First-principles data

Eliashberg theory (on r2SCAN's linear response, with PBEsol's spin-orbit correction) gives PaB12 [Fm-3m] (spin-orbit: if heavy) a r2SCAN-based isotropic Migdal–Eliashberg critical temperature corrected for spin-orbit interaction where applicable of 0.0 K, a r2SCAN superconducting critical temperature from the anisotropic Eliashberg equations with any spin–orbit coupling (SOC) correction applied of 0.0 K, a total EPC strength of 0.29, an Allen–Dynes logarithmic average frequency of 57.7 meV, a r2SCAN electronic specific heat coefficient γ, including any spin-orbit correction of 10.54 mJ/(mol K²) and an electron–phonon coupling constant times mean square phonon energy (r2SCAN, including any spin–orbit correction) of 1593 meV². isotropic Eliashberg theory in r2SCAN gives tetragonal Mo5Si3 [I4/mcm] (spin-orbit: if heavy) a r2SCAN-based isotropic Migdal–Eliashberg critical temperature corrected for spin-orbit interaction where applicable of 1.3 K. Eliashberg theory (on r2SCAN's linear response, with PBEsol's spin-orbit correction) predicts that Ti3Nb3Sb2 [R32] (spin-orbit: if heavy) has a r2SCAN-based isotropic Migdal–Eliashberg critical temperature corrected for spin-orbit interaction where applicable of 8.5 K, a r2SCAN superconducting critical temperature from the anisotropic Eliashberg equations with any spin–orbit coupling (SOC) correction applied of 8.7 K, a total EPC strength of 0.87, a logarithmic average phonon frequency ω_log in r2SCAN, including any spin-orbit correction of 16.6 meV, a r2SCAN electronic specific heat coefficient γ, including any spin-orbit correction of 38.42 mJ/(mol K²) and an intrinsic London penetration depth from r²SCAN, with any correction for spin-orbit coupling of 83 nm. Eliashberg theory (on r2SCAN's linear response, with PBEsol's spin-orbit correction) gives HfTiNb2C2N2 [P4/mmm] (spin-orbit: if heavy) a r2SCAN-based isotropic Migdal–Eliashberg critical temperature corrected for spin-orbit interaction where applicable of 19.1 K, a r2SCAN superconducting critical temperature from the anisotropic Eliashberg equations with any spin–orbit coupling (SOC) correction applied of 19.5 K, a r2SCAN e-ph coupling parameter λ (incl. SOC correction, if any) of 1.18, a logarithmic average phonon frequency ω_log in r2SCAN, including any spin-orbit correction of 22.0 meV, a r2SCAN electronic specific heat coefficient γ, including any spin-orbit correction of 15.58 mJ/(mol K²) and an intrinsic London penetration depth from r²SCAN, with any correction for spin-orbit coupling of 43 nm. isotropic Eliashberg theory in r2SCAN predicts that NiV2Se6 [C2/m] (spin-orbit: if heavy) has a r2SCAN-based isotropic Migdal–Eliashberg critical temperature corrected for spin-orbit interaction where applicable of 0.6 K. isotropic Eliashberg theory in r2SCAN gives Ti3MoC4 [Cmmm] (spin-orbit: if heavy) a r2SCAN-based isotropic Migdal–Eliashberg critical temperature corrected for spin-orbit interaction where applicable of 9.2 K. isotropic Eliashberg theory in r2SCAN gives LiBe [Fd-3m] (spin-orbit: if heavy) a r2SCAN-based isotropic Migdal–Eliashberg critical temperature corrected for spin-orbit interaction where applicable of 4.1 K. isotropic Eliashberg theory in r2SCAN predicts that Y2Sc2Zr2BeB11 [P-6m2] (spin-orbit: if heavy) has a r2SCAN-based isotropic Migdal–Eliashberg critical temperature corrected for spin-orbit interaction where applicable of 0.7 K. isotropic Eliashberg theory in r2SCAN predicts that Ti2GeSi3 [C2221] has a r2SCAN-based isotropic Migdal–Eliashberg critical temperature corrected for spin-orbit interaction where applicable of 0.0 K. isotropic Eliashberg theory in r2SCAN predicts that Sc3O2S2 [P-6m2] has a r2SCAN-based isotropic Migdal–Eliashberg critical temperature corrected for spin-orbit interaction where applicable of 0.0 K. isotropic Eliashberg theory in r2SCAN gives Sc2TiC3 [P-3m1] (spin-orbit: if heavy) a r2SCAN-based isotropic Migdal–Eliashberg critical temperature corrected for spin-orbit interaction where applicable of 3.7 K. Eliashberg theory (on r2SCAN's linear response, with PBEsol's spin-orbit correction) predicts that La3TiBi5 [P6_3/mcm] (spin-orbit: if heavy) has a r2SCAN-based isotropic Migdal–Eliashberg critical temperature corrected for spin-orbit interaction where applicable of 0.0 K, a r2SCAN superconducting critical temperature from the anisotropic Eliashberg equations with any spin–orbit coupling (SOC) correction applied of 0.3 K, a r2SCAN e-ph coupling parameter λ (incl. SOC correction, if any) of 0.40, a logarithmic average phonon frequency ω_log in r2SCAN, including any spin-orbit correction of 10.5 meV, a r2SCAN electronic specific heat coefficient γ, including any spin-orbit correction of 13.19 mJ/(mol K²) and a product λ⟨ω²⟩ of EPC constant and mean square phonon frequency of 65 meV². Eliashberg theory (on r2SCAN's linear response, with PBEsol's spin-orbit correction) predicts that C14 WBe2 [P6_3/mmc] (spin-orbit: if heavy) has a r2SCAN-based isotropic Migdal–Eliashberg critical temperature corrected for spin-orbit interaction where applicable of 2.2 K, a r2SCAN superconducting critical temperature from the anisotropic Eliashberg equations with any spin–orbit coupling (SOC) correction applied of 2.2 K, a total EPC strength of 0.49, an Allen–Dynes logarithmic average frequency of 36.7 meV, a r2SCAN electronic specific heat coefficient γ, including any spin-orbit correction of 4.21 mJ/(mol K²) and an intrinsic London penetration depth from r²SCAN, with any correction for spin-orbit coupling of 87 nm. Measurements on it find an electron–phonon coupling constant of 0.44 (polycrystal, by McMillan's formula, McMillan formula with Tc = 1.05 K). isotropic Eliashberg theory in r2SCAN predicts that La5AsS4 [I4/mmm] has a r2SCAN-based isotropic Migdal–Eliashberg critical temperature corrected for spin-orbit interaction where applicable of 0.0 K. isotropic Eliashberg theory in r2SCAN predicts that TiFe8Ru2Si9 [R-3m] (spin-orbit: if heavy) has a r2SCAN-based isotropic Migdal–Eliashberg critical temperature corrected for spin-orbit interaction where applicable of 0.0 K. Eliashberg theory (on r2SCAN's linear response, with PBEsol's spin-orbit correction) predicts that HfZrN2 [R-3m] (spin-orbit: if heavy) has a r2SCAN-based isotropic Migdal–Eliashberg critical temperature corrected for spin-orbit interaction where applicable of 12.7 K, a r2SCAN superconducting critical temperature from the anisotropic Eliashberg equations with any spin–orbit coupling (SOC) correction applied of 13.5 K, a total EPC strength of 0.87, a logarithmic average phonon frequency ω_log in r2SCAN, including any spin-orbit correction of 25.8 meV, a r2SCAN electronic specific heat coefficient γ, including any spin-orbit correction of 5.48 mJ/(mol K²) and an intrinsic London penetration depth from r²SCAN, with any correction for spin-orbit coupling of 35 nm. Eliashberg theory (on r2SCAN's linear response, with PBEsol's spin-orbit correction) predicts that C15 TaV2 [Fd-3m] (spin-orbit: if heavy) has a r2SCAN-based isotropic Migdal–Eliashberg critical temperature corrected for spin-orbit interaction where applicable of 10.0 K, a r2SCAN superconducting critical temperature from the anisotropic Eliashberg equations with any spin–orbit coupling (SOC) correction applied of 12.5 K, a total EPC strength of 0.89, an Allen–Dynes logarithmic average frequency of 18.8 meV, a r2SCAN electronic specific heat coefficient γ, including any spin-orbit correction of 22.77 mJ/(mol K²) and an intrinsic London penetration depth from r²SCAN, with any correction for spin-orbit coupling of 91 nm. isotropic Eliashberg theory in r2SCAN gives ω-Zr [P6/mmm] a r2SCAN-based isotropic Migdal–Eliashberg critical temperature corrected for spin-orbit interaction where applicable of 2.0 K. isotropic Eliashberg theory in r2SCAN gives TiNbRu2 [Fm-3m] (spin-orbit: if heavy) a r2SCAN-based isotropic Migdal–Eliashberg critical temperature corrected for spin-orbit interaction where applicable of 15.9 K. isotropic Eliashberg theory in r2SCAN predicts that Be8BC3 [Pm-3m] (spin-orbit: if heavy) has a r2SCAN-based isotropic Migdal–Eliashberg critical temperature corrected for spin-orbit interaction where applicable of 1.5 K. isotropic Eliashberg theory in r2SCAN gives C49-TiSi2 (spin-orbit: if heavy) a r2SCAN-based isotropic Migdal–Eliashberg critical temperature corrected for spin-orbit interaction where applicable of 0.0 K. isotropic Eliashberg theory in r2SCAN gives Sc3C2O [P-3m1] (spin-orbit: if heavy) a r2SCAN-based isotropic Migdal–Eliashberg critical temperature corrected for spin-orbit interaction where applicable of 0.0 K. isotropic Eliashberg theory in r2SCAN gives CoBe4 [I4/m] (spin-orbit: if heavy) a r2SCAN-based isotropic Migdal–Eliashberg critical temperature corrected for spin-orbit interaction where applicable of 1.5 K. isotropic Eliashberg theory in r2SCAN gives TiNbV3Mo [R3m] (spin-orbit: if heavy) a r2SCAN-based isotropic Migdal–Eliashberg critical temperature corrected for spin-orbit interaction where applicable of 6.0 K.